half-Heusler MgCuBi [F-43m]; DFT (PBEsol); bulk modulus 65 GPa
GaInAs2 [P-4m2]; DFT (PBEsol); bulk modulus 61 GPa
fcc calcium metal, at 1.5 GPa; PET-OMAD-S (machine-learned potential); bulk modulus 22 GPa [expt.: Ca (fcc, Fm-3m) at ambient pressure: bulk modulus = 18.4 GPa]
dinickel boride [I4/mcm, No. 140]; DFT (PBEsol); bulk modulus 278 GPa [expt.: bulk modulus = 236.8 GPa (powder, high-pressure X-ray diffraction)]
ordered Sn₀.₅Si₀.₅O₂ [I4₁md, No. 109]; PET-OMAD-S (machine-learned potential); bulk modulus 212 GPa
niobium monoarsenide [I4₁md, No. 109]; DFT (PBEsol); bulk modulus 177 GPa [expt.: bulk modulus = 179.6 GPa (tetragonal, powder, 300 K, high-pressure XRD)]
PdNiSn2 [P-3m1]; r2SCAN meta-GGA; bulk modulus 121 GPa
ZnCa₂N₂ [I4/mmm, No. 139]; PET-OMAD-S (machine-learned potential); bulk modulus 83 GPa
zinc-blende ZnSe [F4̄3m, No. 216]; PET-OMAD-S (machine-learned potential); bulk modulus 62 GPa [expt.: bulk modulus = 62.4 GPa]
AlBNAs [R3m, No. 160]; DFT (PBEsol); bulk modulus 153 GPa
GaYN₂ [P4̄m2, No. 115], -1% biaxial strain in the (001) plane; DFT (PBEsol); bulk modulus 142 GPa
InTiN₂ [P4/nmm, No. 129], 2 + 2 superlattice; PET-MAD-S 1.6 (machine-learned potential); bulk modulus 208 GPa
BaAlSiH [P3m1], -0.8% uniaxial strain along [0001]; DFT (PBEsol); bulk modulus 54 GPa
α-Zr₂N₂S, +2% biaxial strain in the (0001) plane; DFT (PBEsol); bulk modulus 150 GPa
AlB2-type ZrB2 [P6/mmm]; DFT (PBE); bulk modulus 239 GPa [expt.: bulk modulus = 240.1 GPa (single crystal, 300 K, rectangular parallelepiped resonance)]
BN [F-43m], +3.6% uniaxial strain along [001]; DFT (PBEsol); bulk modulus 353 GPa [expt.: unstrained BN (cubic, F-43m): bulk modulus = 370 GPa]
alpha-germanium(II) telluride, at 3 GPa; PET-OMAD-S (machine-learned potential); bulk modulus 54 GPa [expt.: GeTe (R3m) at ambient pressure: bulk modulus = 49.9 GPa]
GaAlP2 [P3m1]; DFT (PBEsol); bulk modulus 86 GPa
BiSr₂ [I4/mmm, No. 139]; DFT (PBEsol); bulk modulus 27 GPa
HgGa2 [Fm-3m]; DFT (PBE); bulk modulus 39 GPa
VRuN₂ [P6̄m2, No. 187]; MACE-MPA-0 (machine-learned potential); bulk modulus 330 GPa
wurtzite mercury(II) telluride [P6₃mc, No. 186], on the lattice of CdTe; DFT (PBEsol); bulk modulus 44 GPa [expt.: unstrained HgTe (phase not stated): bulk modulus = 47.6 GPa (4 K, adiabatic)]
B2 AuY; DFT (PBEsol); bulk modulus 96 GPa
TiZr₂NbN₄ [P4/mmm, No. 123]; PET-OMat-S (machine-learned potential); bulk modulus 256 GPa
SiSe2 [P3221]; DFT (PBEsol); bulk modulus 28 GPa
AlGaBP₃ [P3m1, No. 156]; DFT (PBEsol); bulk modulus 99 GPa
ZrSnS4 [I-4]; PET-OMAD-S (machine-learned potential); bulk modulus 11 GPa
cubic cadmium monosulfide [F4̄3m, No. 216]; PBE+D3(BJ); bulk modulus 58 GPa [expt.: CdS (hexagonal, P63mc): bulk modulus = 59 GPa (293 K, polycrystal average from single-crystal data)]
MoNbSiC [P6̄m2, No. 187]; SevenNet-0 (machine-learned potential); bulk modulus 233 GPa
antifluorite dirubidium sulfide [Fm3̄m, No. 225]; DFT (PBEsol); bulk modulus 18 GPa
Ti₂HfCN₂ [P3̄m1, No. 164]; r2SCAN meta-GGA; bulk modulus 254 GPa
ordered Ta₀.₅Nb₀.₅C [P4/mmm, No. 123], 1 + 1 superlattice; MACE-MPA-0 (machine-learned potential); bulk modulus 362 GPa